Simulation summary

crystal; symmetry; system; theory; remark; result; experiment
PdAsSe; P2_13; -; DFT (PBEsol); -; volume 19 Å³ per atom; volume 18.87 Å³/atom (diffraction)
Y2C (yttrium hypocarbide); R-3m; [0001] axis strained uniaxially by +3%; PET-OMat-S (machine-learned potential); without LO-TO splitting; highest zone-center phonon 374 cm⁻¹; -
wulfenite (lead molybdenum oxide); -; -; DFT-LDA; -; volume 14 Å³ per atom; volume 14.88 Å³/atom (diffraction)
NiAs-type ScTe; P63/mmc; +2.4% uniaxial strain along [0001], other dimensions held; MACE-MPA-0 (machine-learned potential); -; lowest optical phonon at the zone centre (negative if imaginary) 103.1 cm⁻¹; -